Calculated properties

Within GW (G0W0 from r²SCAN), Al₅Be₄B₁₁O₂₈ in P2 (start: r²SCAN) is found to have a calculated E_g of 10.55 eV. BaZrF₆ (barium fluorozirconate) in R-3 was studied in r²SCAN, where its calculated E_g equals 7.42 eV. BiAsO₄ (bismuth orthoarsenate) in I4₁/a was studied in r²SCAN, where its calculated E_g equals 3.55 eV. Within HSE, K2Pt(NO2)3Cl3 in P21/m is found to have a calculated E_g of 4.07 eV. Within an optimally tuned hybrid with spin-orbit coupling, chalcopyrite copper gallium ditelluride is found to have a calculated E_g of 1.25 eV. In experiments on it, the band gap is 1.2 eV. Within r²SCAN, Chevrel-phase Mo₆TlSe₈ is found to have a calculated E_g of 0.00 eV. In experiments on it, the band gap is 0 eV (Chevrel, PbMo6S8 type, a metal, no gap). Within HSE06 with spin-orbit coupling, MoMgO₃ in P-1 is found to have a calculated E_g of 1.36 eV. Within r²SCAN, Rh₃NiAs₂ in P-4m2 is found to have a calculated E_g of 0.00 eV.